## Ba3Ge2Si2 (Immm)
PET-OMat-S (machine-learned potential) results
formation energy: -0.5 eV/atom

## Zn3Hg2Se4Te (R3m)
SOGGA results
formation energy: -0.4 eV/atom

## HfCaSiO5 (C2/c)
DFT-HSE06 results
formation energy: -3.4 eV/atom

## SrNiO3 (Pm-3m)
DFT-HSE06 results
remark: doubtful
formation energy: -1.5 eV/atom

## Ga2IrSr2 (C2/m)
r²SCAN+D3(BJ)-ATM+SOC results
remark: doubtful: it includes the strain energy of another functional's geometry
formation energy: -0.5 eV/atom

## Fe6InSi (P-6m2)
DFT-PBEsol results
formation energy: 0.0 eV/atom

## Co3Mo (P4/mmm)
DFT-PBEsol results
formation energy: 0.1 eV/atom
lab value: Co3Mo (P63/mmc): formation enthalpy = -21.2 kJ/mol (298 K, solid-electrolyte emf data)

## Ni3CoCa2P4 (P-4m2)
BEEF-vdW results
remark: doubtful: it includes the strain energy of another functional's geometry
formation energy: -0.7 eV/atom

## BiCu2Ba2Sb (P-4m2)
DFT-PBEsol results
formation energy: -0.4 eV/atom

## MnLiKCl6 (P312)
SCAN+rVV10 results
remark: doubtful: it includes the strain energy of another functional's geometry
formation energy: -1.7 eV/atom

## Ga7As3Sb4 (R3)
DFT-r2SCAN results
formation energy: -0.3 eV/atom

## Au8Ni3 (C2/m)
DFT-r2SCAN results
formation energy: 0.1 eV/atom